Computed values

Q: What does PBEsol give for InFe<sub>7</sub>N<sub>2</sub> (space group Fm-3m) (compare: mixture)?
A: The V<sub>0</sub> (PBEsol) is 10.52 Å³ per atom, the E<sub>form</sub> at the PBEsol level is -0.073 eV atom⁻¹ and the maximum local magnetic moment (PBEsol) is 3.00 μB.

Task: estimate the PBEsol result for lacunar spinel Nb<sub>4</sub>GaSe<sub>8</sub> (compare: mixture).
Answer: V<sub>0</sub> (PBEsol) 21.41 Å³ per atom, E<sub>form</sub> at the PBEsol level -0.843 eV atom⁻¹ and maximum local magnetic moment (PBEsol) 0.00 μB
Experiment gives it a volume of 21.76 Å³/atom (diffraction).

Task: estimate the PBEsol result for AlPtSc<sub>4</sub> (space group F-43m) (compare: mixture).
Answer: V<sub>0</sub> (PBEsol) 20.68 Å³ per atom, E<sub>form</sub> at the PBEsol level -0.646 eV atom⁻¹ and maximum local magnetic moment (PBEsol) 0.00 μB

Q: What does PBEsol give for La<sub>2</sub>C (space group R-3m) (compare: elements)?
A: The V<sub>0</sub> (PBEsol) is 26.56 Å³ per atom and the E<sub>form</sub> at the PBEsol level is -0.120 eV atom⁻¹.

Task: estimate the PBEsol result for Al<sub>2</sub>Ge<sub>2</sub>O<sub>7</sub> (space group C2/c) (compare: mixture).
Answer: V<sub>0</sub> (PBEsol) 11.55 Å³ per atom and E<sub>form</sub> at the PBEsol level -2.310 eV atom⁻¹
As measured, Al2Ge2O7 (C2/c) has a volume of 11.39 Å³/atom (diffraction).

Task: estimate the PBEsol result for OsW<sub>2</sub>B<sub>2</sub> (space group Pnnm) (compare: mixture).
Answer: V<sub>0</sub> (PBEsol) 11.07 Å³ per atom and E<sub>form</sub> at the PBEsol level -0.305 eV atom⁻¹

Q: What does PBEsol give for Sn<sub>2</sub>AgSc (space group P4/mmm) (compare: mixture)?
A: The V<sub>0</sub> (PBEsol) is 20.90 Å³ per atom and the E<sub>form</sub> at the PBEsol level is -0.407 eV atom⁻¹.